Compound, Symmetry, Case, expt., Method, Remark, Result
SnZn4Te2Se3, Cm, -, -, PET-OMAD-S (machine-learned potential), -, shear modulus (Hill average) 13.91 GPa; Young's modulus (Hill average) 37.71 GPa; Poisson's ratio (Hill average) 0.355; longitudinal speed of sound in a polycrystal 3.348 km/s; transverse speed of sound in a polycrystal 1.588 km/s; elastic Debye temperature 179.0 K
rock-salt magnesium selenide, -, -, -, PBEsol+D4, without LO-TO splitting, top optical phonon 201 cm-1
Pd7Ni, Fm-3m, -, -, TM, "doubtful: the run may have ended in a false, metastable or unconverged electronic or spin state", net moment 0.00 μB/atom
ScBSe3, R-3c, -, -, LDA, -, volume 21.2 Å³/atom
orthorhombic Zn3Cd2S2Se3, Imm2, -, -, PBEsol, -, energy of formation -0.66 eV/atom
Ti3GaC2, P63/mmc, -, -, PBEsol, -, volume 12.2 Å³/atom
anatase titanium(IV) oxide, -, strained +3% in shear between [001] and [100], "unstrained TiO2 (anatase, I41/amd): band gap = 3.2 eV (bulk)", DD-r²SCANH, -, calculated band gap 3.94 eV
MoP, Pnma, -, -, PBEsol, -, energy of formation -0.67 eV/atom
monoclinic Al2ZnCu2Se5, Cm, -, -, r²SCAN+SOC, -, mean electron mass 0.15 m_e
Fr2HfF6, P-3m1, -, -, PBEsol, -, bulk modulus 22 GPa
rhombohedral GaCu3Ti2, R-3m, -, -, r2SCAN, doubtful, largest spin moment on one atom 1.206 μB
rhombohedral AlTi2C, R-3m, -, -, PBEsol+DMFT, -, largest lasting moment of a d shell in the paramagnet 0.077 μB; largest instantaneous moment of a d shell 1.550 μB; mass enhancement of the quasiparticles 1.101
BaAg2HfSe3S, P1, -, -, PBEsol, without LO-TO splitting, top optical phonon 353 cm-1
In3AlN3As, P3m1, -, -, PBEsol, -, calculated band gap 0.00 eV
orthorhombic Cu4CoFeTa2, Cmmm, -, -, HSE06, -, energy of formation 0.33 eV/atom
GeSiS2Se2, C2, -, -, PBEsol, -, long-wavelength refractive index (mean over directions) 2.586
tetragonal MgNa2GeSe4, I-4, under 1 GPa, -, DD-r²SCANH, -, calculated smallest direct gap 3.830 eV
cubic Si4C3Ge, P-43m, -, -, HSE12, -, calculated band gap 0.00 eV
tetragonal Pb3SrO4, I4mm, -, -, r²SCAN+rVV10, doubtful: the cell and its end members may not have kept one structure, energy of mixing from PbO and SrO in the P4/nmm structure 8.975 meV/atom
cubic AlLu3O, Pm-3m, -, -, HSE06, -, calculated band gap 0.00 eV
Mg2ScSn, P4/mmm, +2.4% biaxial strain in the (001) plane, -, PBEsol, -, "density of states within about 0.2 eV of the Fermi level 0.397 states/eV per atom; mean Fermi velocity 6.141 10⁵ m/s; energy relative to the unstrained cell 10.39 meV/atom; mean in-plane stress, positive in tension 3.092 GPa"
orthorhombic Mg3STe2, Imm2, -, -, BEEF-vdW, -, mean electron mass 0.21 m_e
tetragonal ScSbS, P4/nmm, -, -, r2SCAN, -, resistivity from phonons at 300 K (in the basal plane) 10.08 μΩ cm; resistivity from phonons at 300 K (along c) 246.4 μΩ cm; electron-phonon coupling constant λ 0.339; electrons' mean free path at 300 K 11.96 nm
Rb2Li2SnO4, C2/m, -, -, PBEsol+D3(BJ), doubtful: it includes the strain energy of another functional's geometry, energy of formation -1.83 eV/atom
tetragonal CuMoV2, P4/nmm, -, -, PBEsol, -, volume 13.2 Å³/atom
tetragonal NbTl2CsTe4, I-42m, -, -, PBEsol, -, bulk modulus 16 GPa
orthorhombic PbTi5, Cmmm, -, -, MACE-MPA-0 (machine-learned potential), without LO-TO splitting, top optical phonon 217 cm-1
rock-salt SrSe, Fm-3m, -, "optical gap = 3.73 eV (NaCl type, 300 K, absorption edge)", vdW-DF, -, calculated band gap 2.78 eV
rhombohedral hafnium(IV) sulfide (HfS2), R-3m, -1% uniaxial deformation along [0001], -, r²SCAN+D3(BJ), -, volume 22.5 Å³/atom
TiNb2N3, P63/mmc, -, -, r2SCAN, -, energy of formation -1.49 eV/atom
monoclinic zinc tungsten oxide (ZnWO4), P2/c, +1% uniaxial deformation along [010], "unstrained ZnWO4 (P2/c): volume = 11.07 Å³/atom (293 K, diffraction)", r2SCAN, -, volume 11.0 Å³/atom
rhombohedral Al3GaPSb3, R3m, -, -, HSE06, -, energy of formation -0.29 eV/atom